{"formula": "ZrRh₄Ga₃", "sg": "R-3m", "xc": "DFT (PBEsol)", "formation energy [eV/atom]": -0.8}
{"formula": "BaMg5Ni2", "sg": "Immm", "xc": "vdW-DF-C09", "calculated band gap [eV]": 0.0}
{"formula": "Mg₄SiGe₃P₂As₆", "sg": "P1", "case": "-0.75% [001] uniaxial strain", "xc": "HSE06 hybrid DFT", "calculated band gap [eV]": 1.9}
{"formula": "NbAu6Zn", "sg": "P4/mmm", "xc": "r2SCAN meta-GGA", "volume [Å³/atom]": 17}
{"formula": "Pb₄Sn₂S₃Se₃", "sg": "Cm", "case": "(100) biaxial strain, ε = -1%", "xc": "r2SCAN meta-GGA", "volume [Å³/atom]": 28}
{"formula": "PdSiS₂Te", "sg": "C2/m", "xc": "r2SCAN+rVV10", "density [g/cm³]": 4.604, "mean distance to the nearest neighbour [Å]": 2.264, "lattice constant a [Å]": 14.66, "lattice constant b [Å]": 3.482, "lattice constant c [Å]": 9.588, "β of the conventional cell [°]": 105.9}
{"formula": "PbHfS3", "sg": "R-3", "experiment": "PbHfS3 (Pnma): volume = 23.40 Å³/atom (diffraction)", "xc": "HSE06 hybrid DFT", "volume [Å³/atom]": 25}
{"formula": "Cs₂ZnSi", "sg": "Cmcm", "xc": "BEEF-vdW", "hole mass (harmonic mean over directions) [m_e]": 0.689}
{"formula": "MgZnMo₂N₄", "sg": "P-3m1", "case": "-2.4% [0001] uniaxial strain", "xc": "DFT (PBEsol)", "mean electron effective mass [m_e]": 0.53}
{"formula": "CaNi₂As₂", "sg": "P4/nmm", "case": "(001) biaxial strain, ε = -3%", "xc": "PET-OMAD-S (machine-learned potential)", "energy relative to the unstrained cell [meV/atom]": 11.49, "mean in-plane stress, positive in tension [GPa]": -3.752}
{"formula": "Tm2PdPtBi2", "sg": "P-4m2", "xc": "r2SCAN meta-GGA", "net magnetic moment [μB/atom]": 0.6}
{"formula": "CaZn3O4", "sg": "Cm", "case": "P1 order with 46% unlike pairs", "xc": "r2SCAN+rVV10", "remark": "doubtful: it includes the strain energy of another functional's geometry", "energy relative to the Cm order [meV/atom]": -24.42}
{"formula": "MoFe₂Pt₃", "sg": "P4/mmm", "xc": "PBEsol+DMFT", "largest lasting moment of a d shell in the paramagnet [μB]": 2.558, "largest instantaneous moment of a d shell [μB]": 2.790}
{"formula": "C₃H₆CrN₂O₆", "sg": "P2₁/m", "case": "(001) biaxial strain, ε = -2.25%", "xc": "PBEsol0", "calculated smallest direct gap [eV]": 3.604}
{"formula": "Ti₂ZrMoC₄", "sg": "C2/m", "xc": "DFT (PBEsol)", "lowest optical phonon at the zone centre (negative if imaginary) [cm⁻¹]": 167.3}
{"formula": "C₂Cl₄N₃As", "sg": "Cmcm", "xc": "DFT-LDA", "mean electron effective mass [m_e]": 1.29}